First-principles data

Formula  Space group  System  Theory  Remark  Result  measured
orthorhombic WNb6  Fmmm  -  PBEsol  -  unit-cell parameter a 3.245 Å; length of lattice vector b 4.541 Å; lattice parameter c 32.55 Å; mass density 10.26 g cm⁻³; nearest-neighbor distance averaged over all atoms 2.780 Å; min. W–1NN distance 2.765 Å  -
trigonal Mo2S3Se  P3m1  -  PBE+D3(BJ)  -  unit-cell parameter a 3.179 Å; lattice parameter c 12.22 Å; mass density 5.701 g cm⁻³; nearest-neighbor distance averaged over all atoms 2.421 Å  -
hexagonal Li8SnO6  P6_3cm  -  MACE-MPA-0 (machine-learned potential)  -  bulk modulus B0 73 GPa  -
tetragonal Cu2ZnZrSe4  I-42m  -  PET-MAD-S 1.6 (machine-learned potential)  -  arithmetic mean of the Voigt and Reuss shear moduli 12.93 GPa; E_VRH 36.41 GPa; C11 75.72 GPa; C12 67.53 GPa; C13 57.06 GPa; C33 76.32 GPa  -
fcc Zr  -  -  PET-OMat-S (machine-learned potential)  -  cell volume per atom 23.2 Å^3/atom  Zr (Im-3m): volume 23.72 Å³/atom (diffraction)
K6BiAs  P4/mmm  -  MACE-MPA-0 (machine-learned potential)  -  cell volume per atom 37.0 Å^3/atom  -
orthorhombic WCoSi  Amm2  uniaxial strain ∥ [010]: -1.6%  PBE  -  d_max from Co to its first coordination shell 2.756 Å; mean transverse normal strain 0.381 %  -
hexagonal GaAs  P6_3/mmc  -  GFN1-xTB (tight binding)  doubtful: it relaxed to a cell whose proportions differ from the given one's by over 8%  cell volume per atom 31.1 Å^3/atom  GaAs (F-43m): volume 22.59 Å³/atom (diffraction)
monoclinic SiBr4  P2_1/c  -  LDA  -  CBM effective mass 0.55 mₑ  -
2H-GaP  -  -  HSE06  -  calculated Eg 2.22 eV  GaP (P63mc): band gap 2.19 eV (nanostructure, film, 10 K, photoluminescence excitation)
Ge4SSe2Te  Pm  +1.2% uniaxial strain along [100]  rSCAN  -  calculated minimum direct energy gap 0.878 eV  -
CaCu5-type LaCo5  P6/mmm  (11-20) plane strained biaxially by +2.4%  PBEsol  -  DOS within ~0.2 eV of EF 1.546 states/eV per atom; spin polarization near the Fermi level -79.26 %; maximum site-projected spin moment 1.487 Bohr magnetons; energy difference ΔE with respect to the unstrained lattice 7.013 meV atom⁻¹; direction-averaged in-plane stress σip (positive for tension) 3.618 GPa  unstrained LaCo5 (P6/mmm): ordered moment 1.76 μB (for Co, 293 K, time-of-flight neutron powder diffraction)